Calculated properties

## GeSi3 (P3m1)
GFN1-xTB (tight binding) results
atomic volume: 22.6 Å³/atom

## c-In2O3
r2SCAN results
electron effective mass m*: 0.19 mₑ
experiment: electron mass 0.3 m_e (cubic)

## BeCd3Se2Te2 (#156)
AM05 results
computed energy band gap: 0.59 eV

## Y2Al2GeSi (#12)
PBE results
minimum first-shell coordination distance d_min of Si: 2.666 Å
maximum first-shell Si–neighbour separation r_max: 3.027 Å

## LiMnAs (#129), (001) in-plane biaxial strain of +1%
LDA results
net spin moment: 0.00 Bohr magnetons per atom

## TiSi7C8 (#156), (0001) in-plane biaxial strain of -1.5%
GFN1-xTB (tight binding) results
remark: doubtful: the gap is so narrow that the bands may be inverted
reciprocal of the direction-averaged inverse hole effective mass: 1.298 mₑ

## CuBiSCl2 (#63)
PBE+D3(BJ) results
length of lattice vector a: 4.015 Å
cell parameter along the b axis: 12.54 Å
cell parameter along the c axis: 8.458 Å
ρ_calc: 5.855 g/cm^3
mean nearest-neighbour distance: 2.554 Å
minimum first-shell coordination distance d_min of Bi: 2.702 Å
experiment: a = 3.978, b = 12.763, c = 8.604 Å (orthorhombic Cmcm, precession-assisted 3D electron diffraction, on the paper's own axes)

## ordered CdSe0.5Te0.5 (#8), under biaxial strain of +2% in the (001) plane, other dimensions fixed
PBEsol+D3(BJ) results
computed energy band gap: 0.26 eV

## Hf2Co12P7 (#174), (0001)-layered antiferromagnetic order
LDA results
remark: doubtful: it includes the strain energy of another functional's geometry
ΔE vs. the FM-initialized calculation: -0.03 meV per Co atom

## Ba2MnNiO6 (#123), ε_[110] = +1%, uniaxial
PBEsol results
N(E) within ~0.2 eV of EF: 0.962 states/eV per atom
spin polarisation in the vicinity of the Fermi level: 3.56 %
maximum atom-resolved spin moment: 2.317 μ_B

## PbSiGe2 (P-4m2), -0.5% biaxial strain in the (001) plane
r2SCAN results
length of lattice vector a: 4.134 Å
cell parameter along the c axis: 6.043 Å
ρ_calc: 6.119 g/cm^3
mean nearest-neighbour distance: 2.508 Å
minimum first-shell coordination distance d_min of Ge: 2.451 Å
maximum first-shell Ge–neighbour separation r_max: 2.679 Å

## InTe (#194), lattice parameters set to InSe values
PBE+D3(BJ) results
lowest zone-center optical phonon frequency (negative if imaginary): 16.73 cm⁻¹

## InS (#225)
PBE results
ρ_calc: 5.318 g/cm^3
mean nearest-neighbour distance: 2.841 Å
length of lattice vector a: 5.682 Å
average distance from the S site to its 6 nearest neighbors: 2.841 Å
experiment: InS (orthorhombic, Pnnm): density 5.2 g/cm³ (298 K)

## NiSi (#59), (001) in-plane biaxial strain of +0.75%
PBE results
length of lattice vector a: 3.055 Å
cell parameter along the b axis: 3.296 Å
cell parameter along the c axis: 4.700 Å
ρ_calc: 6.091 g/cm^3
mean nearest-neighbour distance: 2.348 Å
minimum first-shell coordination distance d_min of Ni: 2.348 Å
experiment: NiSi (Pmmn): a = 3.027 Å (powder XRD, on the paper's own axes); unstrained NiSi (Pnma): density 5.92 g/cm³

## ordered IrGe0.25Si0.75 (#146)
PET-OMat-S (machine-learned potential) results
remark: without LO-TO splitting
highest Γ-point phonon frequency: 327 cm⁻¹

## Na2S (P63/mmc)
HSE06@PBE results
computed energy band gap: 2.65 eV

## hexagonal WO3 (#191)
RPBE results
computed energy band gap: 0.57 eV
experiment: WO3 (P6/mmm): band gap 2.81 eV (nanostructure, UV-vis diffuse reflectance)

## hexagonal La2O3 (P-3m1), -2% biaxial strain in the (0001) plane
PBE+D3(BJ) results
computed energy band gap: 3.85 eV
experiment: unstrained La2O3 (P-3m1): band gap 6.0 eV (approximate)

## Ba3ZrTi2O9 (#123)
MACE-MPA-0 (machine-learned potential) results
enthalpy of formation: -3.26 eV/atom

## millerite (NiS) (#160), (0001) in-plane biaxial strain of -2%
PBEsol results
length of lattice vector a: 9.225 Å
cell parameter along the c axis: 3.142 Å
ρ_calc: 5.856 g/cm^3
mean nearest-neighbour distance: 2.171 Å
minimum first-shell coordination distance d_min of Ni: 2.171 Å
maximum first-shell Ni–neighbour separation r_max: 2.450 Å
experiment: unstrained NiS (millerite, R3m): a = 9.62, c = 3.16 Å; unstrained NiS (rhombohedral, R3m): density 5.5 g/cm³

## wurtzite AlP
PBEsol results
ρ_calc: 2.351 g/cm^3
mean nearest-neighbour distance: 2.367 Å
length of lattice vector a: 3.862 Å
cell parameter along the c axis: 6.340 Å
average distance from the Al site to its 4 nearest neighbors: 2.369 Å
experiment: AlP (cubic, F-43m): density 2.4 g/cm³ (300 K)

## AlBN2 (#160), (0001) in-plane biaxial strain of +1%
PET-MAD-S 1.6 (machine-learned potential) results
lowest zone-center optical phonon frequency (negative if imaginary): 320.2 cm⁻¹

## CoCuSbAs (#156)
PET-OMat-S (machine-learned potential) results
atomic volume: 16.7 Å³/atom

## InSe, two-dimensional crystal
LDA results
remark: doubtful
reciprocal of the direction-averaged inverse hole effective mass: 3.577 mₑ